First-principles data

With PBEsol, we obtain for B2AlN3 (I-4m2) a volume of 7.3 Å³ per atom. Calculations on FeTlO3 (R-3c) (-3% isotropic strain within the (10-10) plane) with PBE yield a volume of 11.0 Å³ per atom. When unstrained FeTlO3 (Pnma) is measured, the volume is 11.28 Å³/atom (diffraction). With PBE, we obtain for BeCdSSe (Cm) a volume of 21.3 Å³ per atom. With PBEsol, we obtain for LiLaTe2O8 (I-4) a volume of 13.3 Å³ per atom. Calculations on TaYS4 (C2/c) with PBE yield a volume of 21.8 Å³ per atom. Calculations on BC2O (P222_1) with PBE yield a volume of 7.3 Å³ per atom. Calculations on GaAu3Zn3Sb (R3m) with PBE yield a volume of 18.9 Å³ per atom. With r2SCAN, we obtain for vacancy-ordered double perovskite Rb2WCl6 (Fm-3m) a volume of 27.6 Å³ per atom. Experimentally, it has a volume of 27.42 Å³/atom (293 K, diffraction). With PBEsol, we obtain for cubic SnSrO3 (Pm-3m) a volume of 13.7 Å³ per atom. In experiments on SnSrO3 (Pnma), the volume is 13.13 Å³/atom (diffraction). Calculations on AgCu2Sb (R-3m) (at 4.5 GPa) with PBEsol yield a volume of 15.5 Å³ per atom. With PBE, we obtain for Zr2HfO6 (I4/mmm) (at p = 3 GPa) a volume of 11.0 Å³ per atom. Calculations on T1-phase NbNaO3 (Cmcm) (-1.5% isotropic strain within the (001) plane) with PBEsol yield a volume of 11.5 Å³ per atom. In experiments on unstrained NbNaO3 (Pbcm), the volume is 11.92 Å³/atom (diffraction). Calculations on RhRu (R-3m) (-1.5% isotropic strain within the (11-20) plane) with PET-OMat-S (machine-learned potential) yield a volume of 13.6 Å³ per atom. With PET-OMAD-S (machine-learned potential), we obtain for ZrHf2CN2 (Imm2) (+2% isotropic strain within the (001) plane) a volume of 12.1 Å³ per atom. With PET-OMAD-S+D3(BJ) (machine-learned potential), we obtain for AlCl3 (C2/m) (+0.5% uniaxial strain along [010]) a volume of 21.2 Å³ per atom. When unstrained AlCl3 (C2/m) is measured, the volume is 22.09 Å³/atom (diffraction). Calculations on Tl2V3Sc3C2 (P-4m2) (+0.5% isotropic strain within the (110) plane) with PBE yield a volume of 16.3 Å³ per atom. With PBE, we obtain for MnMgO2 (P3m1) (remark: not the ground state) a volume of 12.9 Å³ per atom. With WC, we obtain for ordered In0.75Al0.25N (R3m) a volume of 14.4 Å³ per atom. Calculations on alpha-Ti2O3 with GFN1-xTB (tight binding) yield a volume of 9.5 Å³ per atom. Experiment gives it a volume of 10.53 Å³/atom (diffraction). With PBEsol, we obtain for NiFeO2 (C2/m) (-0.75% axial strain in the [010] direction) a volume of 9.1 Å³ per atom. Calculations on ordered IrGe0.125Si0.875 (R3) with PBE yield a volume of 13.7 Å³ per atom. Calculations on BiSbSe2Te (R3m) with LDA yield a volume of 28.0 Å³ per atom. With PBEsol+D3(BJ), we obtain for wurtzite CdSe (P63mc) a volume of 27.1 Å³ per atom. In the lab, it shows a volume of 28.05 Å³/atom (diffraction). With PBE, we obtain for Ti2CSi (R-3m) a volume of 13.1 Å³ per atom. With PBE, we obtain for ordered CrW0.5Mo0.5N2 (P3m1) (-1% isotropic strain within the (0001) plane) a volume of 9.1 Å³ per atom. With PBEsol, we obtain for Co2KSbAs (I4mm) (-1.5% axial strain in the [001] direction) a volume of 20.3 Å³ per atom. With PBE, we obtain for ordered Si0.5Sn0.5 (Pmma) a volume of 27.6 Å³ per atom. Calculations on Co6WTa (Fm-3m) with LDA yield a volume of 11.1 Å³ per atom. With PET-MAD-S 1.6 (machine-learned potential), we obtain for ordered Ge0.625Si0.375 (Cm) (+1.5% axial strain in the [100] direction) a volume of 21.9 Å³ per atom. Calculations on SrSbP (P4/nmm) (+2.4% biaxial strain in the (001) plane) with PBE+D3 yield a volume of 30.4 Å³ per atom. Calculations on MnCoB (Pnma) with PET-OMat-S (machine-learned potential) (remark: not the ground state) yield a volume of 9.1 Å³ per atom. Calculations on SiC (P6_3/mmc) (at p = 2 GPa) with GFN1-xTB (tight binding) yield a volume of 14.2 Å³ per atom. As measured, SiC (24-layer polytype, R3m) at ambient pressure has a volume of 10.37 Å³/atom (diffraction).